First-principles data

HSE06+BSE run on MgAl2O4 spinel (Fd-3m), -1% biaxial strain in the (110) plane finished: refractive index at 589 nm with excitons = 1.771; vs expt.: unstrained MgAl2O4 (cubic spinel, Fd-3m): refractive index 1.72 (ceramic)
HSE06+BSE run on Bi1 Ga2 La1 O6 (R3) finished: refractive index at 589 nm with excitons = 2.405
HSE06+BSE run on Ge1 Hf2 O8 Sn1 (C222) finished: refractive index at 589 nm with excitons = 2.053
HSE06+BSE run on Li6 Po2 Te1 (Immm) finished: refractive index at 589 nm with excitons = 2.745
HSE06+BSE run on Ba2 Ca1 O4 Sr1 (P2/m), [100], [010] shear strain component = +3.6% finished: refractive index at 589 nm with excitons = 2.095
HSE06+BSE run on O1 Sr1 Te1 Zn1 (P6_3mc), -1.5% biaxial strain parallel to (10-10) finished: refractive index at 589 nm with excitons = 2.731
HSE06+BSE run on Ca1 Mg1 S2 (P4/mmm) finished: refractive index at 589 nm with excitons = 2.491
HSE06+BSE run on Al2 O5 Sr2 (C2/m) finished: refractive index at 589 nm with excitons = 1.879
HSE06+BSE run on Al2 Ga1 N3 (P4/nmm), pressure: 10 GPa finished: refractive index at 589 nm with excitons = 2.309; vs expt.: Al2 Ga1 N3 (alloy, P63mc): refractive index 2.176 (film, in the basal plane, prism coupling at 632.8 nm)
HSE06+BSE run on MgZnSSe (P-4m2) finished: refractive index at 589 nm with excitons = 2.494
HSE06+BSE run on BeZnSe2 (P-4m2), -2% uniaxial strain along [001] finished: refractive index at 589 nm with excitons = 2.739
HSE06+BSE run on Mg2 O6 Ti1 Zr1 (C2/m) finished: refractive index at 589 nm with excitons = 2.285
HSE06+BSE run on MgAl2SnO6 (R3), +1.5% biaxial strain in the (0001) plane, other dimensions held finished: refractive index at 589 nm with excitons = 1.926
HSE06+BSE run on Cd1 Mg2 S4 Zn1 (P-4m2) finished: refractive index at 589 nm with excitons = 2.454
G0W0+BSE run on Al2 Se4 Te1 (I4/m), uniaxially strained by -2% along [110] finished: refractive index at 589 nm with excitons = 3.119
HSE06+BSE run on InAl2N3 (P-3m1) finished: refractive index at 589 nm with excitons = 2.511